AuPdIn2 [Pm] was studied in SevenNet-0 (machine-learned potential) (remark: doubtful; without LO-TO splitting), where its highest Γ-point phonon frequency equals 141 1/cm. Ca₃Ir₂Au [P4/mmm, no. 123] was studied in DFT (PBEsol) (remark: without LO-TO splitting), where its highest Γ-point phonon frequency equals 229 1/cm. Within DFT (PBEsol), Ga6AlP3Bi4 [R3m] is found to have a DOS within ~0.4 eV of EF of 0.130 states/eV per atom, a Hill-averaged shear modulus GH of 25.30 GPa, a modulus of elasticity (Hill average) of 65.46 GPa, an elastic constant C11 of 88.33 GPa, an elastic constant C12 of 36.50 GPa and an elastic constant C13 of 30.84 GPa. Rb₂LaBiS₄ [P2/m, no. 10] was studied in r2SCAN0, where its atomic volume equals 29.6 Å³/atom. Within DFT (PBEsol), PtGe₂ [Pnnm, no. 58] (+2% isotropic strain within the (001) plane) is found to have an atomic volume of 17.8 Å³/atom. Experiment gives unstrained PtGe2 (Pnnm) a volume of 17.39 Å³/atom (diffraction). Within r2SCAN+D3(BJ), As₄Te₅ [P2₁/m, no. 11] is found to have an atomic volume of 33.0 Å³/atom. Within HSE12+SOC, scrutinyite (PbO₂) (-1% uniaxial strain parallel to [100]) is found to have an atomic volume of 13.2 Å³/atom. Measurements on unstrained PbO2 (Pbcn) find a volume of 13.49 Å³/atom (diffraction). B2 MgSc was studied in DFT (r2SCAN), where its a equals 3.597 Å, its calculated density equals 2.471 g/cm³, its avg. NN distance rNN equals 3.115 Å and its average nearest-neighbor distance around Mg (CN = 8) equals 3.115 Å. When it is measured, a = 3.597 Å (experiment quoted from Pearson's Handbook). Within DFT (r2SCAN), rutile GeO₂ (under +3% shear between [001] and [110]) is found to have an avg. NN distance rNN of 1.867 Å, a smallest first-neighbour distance of germanium of 1.856 Å and a longest center-to-vertex distance in the Ge coordination polyhedron of 1.909 Å. Within vdW-DF3-opt2, Y₂CuZnAs₂O₂ [P-4m2, no. 115] (+1.6% isotropic strain within the (110) plane) is found to have a DOS within ~0.2 eV of EF of 0.184 states/eV per atom. Within HSE06+D3, InCl₂Br [C2/m, no. 12] (under +3% shear between [010] and [001]) is found to have a min. optical phonon freq. at Γ (imag. as negative) of 54.84 1/cm. CoMgSb [F-43m, no. 216] was studied in HISS, where its atomic volume equals 17.5 Å³/atom. Ba3CaS4 [Cmmm] was studied in vdW-DF-C09 (remark: doubtful), where its me* equals 0.40 m_e. ordered Zr₀.₅Ti₀.₅O₂ [Pc, no. 7] was studied in hybrid DFT (HSE06), where its atomic volume equals 10.9 Å³/atom. Within DFT (PBEsol), BaZnOSe [P3m1, no. 156] (keeping the BaZnOTe lattice) (remark: without LO-TO splitting) is found to have a highest Γ-point phonon frequency of 491 1/cm. Zn₂CuAs [Fm-3m, no. 225] was studied in PET-OMat-S (machine-learned potential) (remark: doubtful: the cell is unstable against strain in DFT), where its elastic constant C11 equals 59.50 GPa, its elastic constant C12 equals 89.27 GPa and its elastic constant C44 equals -2.70 GPa. Within hybrid DFT (HSE06), LiZnAsO4 [I-4] is found to have a formation energy of -1.69 eV per atom. Within DFT (PBEsol), CSi₅ [C2/m, no. 12] is found to have a DOS within ~0.4 eV of EF of 0.090 states/eV per atom. Within DFT (PBEsol), Ti₄Ag₃Hg [I4/mmm, no. 139] is found to have a min. optical phonon freq. at Γ (imag. as negative) of 84.46 1/cm. La₂Rh₃Al [R-3m, no. 166] was studied in DFT (r2SCAN), where its c-axis resistivity–mean free path product equals 17.71 10⁻¹⁶ Ω m². Within TPSSh, H₄NF [P6₃mc, no. 186] (external pressure of 12 GPa) is found to have a theoretical VBM–CBM gap of 7.89 eV. Within hybrid DFT (HSE06), Ta2Fe3Ni [R-3m] (remark: doubtful) is found to have an atomic volume of 14.1 Å³/atom. MoFe₅ [C2/m, no. 12] (keeping the MoCr₅ lattice) was studied in DFT (r2SCAN) (remark: doubtful), where its DOS within ~0.2 eV of EF equals 0.562 states/eV per atom, its spin polarization near the Fermi level equals 13.97 % and its largest local magnetic moment (spin contribution) equals 2.698 Bohr magnetons. Within DFT (PBEsol), MgZn4Se5 [I-4m2] (-3% biaxial strain in the (001) plane) is found to have a min. optical phonon freq. at Γ (imag. as negative) of 42.64 1/cm, a mean high-frequency relative permittivity of 6.800, a direction-averaged n(0) of 2.608 and an optical anisotropy Δn (ne − no) of 0.010.